chromium palladium telluride (Cr2PdTe6) (No. 162) by rVV10 -> elastic constant C13 29.70 GPa, elastic constant C33 45.11 GPa, elastic constant C44 15.74 GPa, largest local spin magnetic moment μ_spin 2.783 μ_B, Voigt-Reuss-Hill Poisson ratio ν_VRH 0.327
manganese cobalt gallium carbide (Mn2Co4Ga2C) (No. 139) by r²SCAN (remark: doubtful: it relaxed to a cell whose proportions differ from the given one's by over 8%) -> elastic constant C13 148.3 GPa, elastic constant C33 307.9 GPa, elastic constant C44 105.7 GPa, largest local spin magnetic moment μ_spin 2.795 μ_B, Voigt-Reuss-Hill Poisson ratio ν_VRH 0.290, longitudinal wave speed c_L in a polycrystal 6.341 km/s
Na2Fe2OSe2 (I4/mmm) by r²SCAN -> elastic constant C13 28.75 GPa, elastic constant C33 83.75 GPa, elastic constant C44 23.15 GPa, largest local spin magnetic moment μ_spin 3.431 μ_B, Voigt-Reuss-Hill Poisson ratio ν_VRH 0.286, longitudinal wave speed c_L in a polycrystal 4.709 km/s; vs measured: ordered moment = 3 μB (powder, for Fe, 57Fe Mössbauer hyperfine field extrapolated to 0 K)
Fe-Ni-Cu compound Fe2Ni3Cu (No. 123) by PBEsol -> elastic constant C13 166.1 GPa, elastic constant C33 294.4 GPa, elastic constant C44 135.0 GPa, largest local spin magnetic moment μ_spin 2.548 μ_B, Voigt-Reuss-Hill Poisson ratio ν_VRH 0.301, longitudinal wave speed c_L in a polycrystal 6.011 km/s
Zn7MgS4Se4 (No. 156) by PBEsol -> elastic constant C13 41.36 GPa, elastic constant C33 127.5 GPa, elastic constant C44 21.74 GPa, Voigt-Reuss-Hill Poisson ratio ν_VRH 0.322
tin platinum selenide (Sn2PtSe6) (No. 162) by optB88-vdW -> elastic constant C13 17.05 GPa, elastic constant C33 25.64 GPa, elastic constant C44 7.36 GPa, Voigt-Reuss-Hill Poisson ratio ν_VRH 0.268
Sr-Ag-In compound SrAgIn2 (No. 166) by PBEsol -> elastic constant C13 26.75 GPa, elastic constant C33 45.16 GPa, elastic constant C44 21.48 GPa, Voigt-Reuss-Hill Poisson ratio ν_VRH 0.301, longitudinal wave speed c_L in a polycrystal 3.228 km/s, isotropic aggregate V_S 1.721 km/s
Ta-Nb-Sn compound TaNbSn (No. 107) by PBEsol -> elastic constant C13 114.1 GPa, elastic constant C33 301.5 GPa, elastic constant C44 95.86 GPa, Voigt-Reuss-Hill Poisson ratio ν_VRH 0.281, longitudinal wave speed c_L in a polycrystal 4.992 km/s, isotropic aggregate V_S 2.756 km/s